Li2ZnSnS4 (Pc) by r2SCAN -> cell parameter a 6.388 angstrom, b 6.728 angstrom, c-axis lattice parameter 10.20 angstrom, ρ_calc 3.168 g/cm3, avg. NN distance r_NN 2.368 angstrom, β angle of the conventional unit cell 128.7 °; vs experiment: Li2ZnSnS4 (phase not stated): density = 3.173 g/cm³ (calculated from X-ray cell)
orthorhombic TlInCdGeTe₄ (I222, #23) by PET-MAD-S 1.6 (machine-learned potential) -> mean atomic volume 32.4 Å^3/atom
tetragonal Mg₄In₃Cd (P4/mmm, #123) by AM05 -> mean atomic volume 22.2 Å^3/atom
orthorhombic Ti₃MoAl₂ (Cmmm, #65), under biaxial strain of +3% in the (100) plane by OFR2 -> calculated band gap 0.00 eV
rhombohedral Ta₂Mo₅ (R3̄m, #166) by r2SCAN -> cell parameter a 4.507 angstrom, c-axis lattice parameter 19.42 angstrom, ρ_calc 12.27 g/cm3, avg. NN distance r_NN 2.721 angstrom
rhombohedral AcCuF₆ (R3̄m, #166) by r2SCAN (remark: not the ground state) -> maximum local spin moment 1.162 μB
rhombohedral Ti₂V₂C₃ (R3m, #160), external pressure of 12 GPa by r2SCAN -> mean atomic volume 10.1 Å^3/atom
orthorhombic CuSn₃Zn₂O₆ (Cmm2, #35) by rev-vdW-DF2 -> maximum local spin moment 0.518 μB
orthorhombic Sn₂Si₂CGe₃ (Cmm2, #35), [001], [010] shear strain component = +4.5% by PBEsol -> density of states N(E) averaged over approximately E_F ± 0.2 eV 0.226 states/eV per atom, strain-induced change in total energy 5.350 meV/atom, shear stress σ_s 1.747 GPa
cubic Ti₆ZnGa (Pm3̄, #200), under biaxial strain of +4.5% in the (001) plane by r2SCAN -> ρ_calc 5.114 g/cm3, avg. NN distance r_NN 2.624 angstrom, shortest Zn–neighbor distance in the first coordination shell 2.798 angstrom, longest Zn–neighbour distance in the first coordination sphere 2.942 angstrom, ε_zz (z normal to the (001) plane) -2.269 %
orthorhombic selenium (Se) (Cmcm, #63) by rev-vdW-DF2 -> mean atomic volume 29.1 Å^3/atom; vs experiment: Se (P21/c): volume = 30.13 Å³/atom (diffraction)
rhombohedral CaIn₂GeO₆ (R3̄, #148) by MACE-MPA-0 (machine-learned potential) -> Hill shear modulus 52.47 GPa, polycrystalline Young's modulus (Hill) 131.7 GPa, C11 245.0 GPa, C12 92.80 GPa, C13 30.78 GPa, C33 104.1 GPa